1. Al2Mg3N4 (C2/c, no. 15), +1.5% axial strain in the [001] direction: GGA-PBE energy relative to the unstrained cell 0.886 meV/atom, uniaxial stress, positive in tension 2.035 GPa
2. HfTiO4 (Pmmn): GGA-PBE formation energy -3.11 eV per atom [lab value: HfTiO4 (orthorhombic alpha-PbO2 type, disordered, Pbcn): formation enthalpy = -3.513 eV/atom (powder, 298 K, oxide-melt solution calorimetry with tabulated oxide enthalpies)]
3. ZnTi2N2 (P4mm, no. 99): GGA-PBE (remark: without LO-TO splitting) highest zone-center phonon frequency 622 cm⁻¹
4. elemental tin (Sn) (Pm-3m, no. 221): PBE+D3 (remark: doubtful) density of states within about 0.4 eV of the Fermi level 0.576 states/eV per atom